Benchmark for Cs2Mn(SO4)F3 (P21/c)

Volume: calculated: r2SCAN+U 18.15 Å³/atom | experiment: 17.89 Å³/atom (diffraction)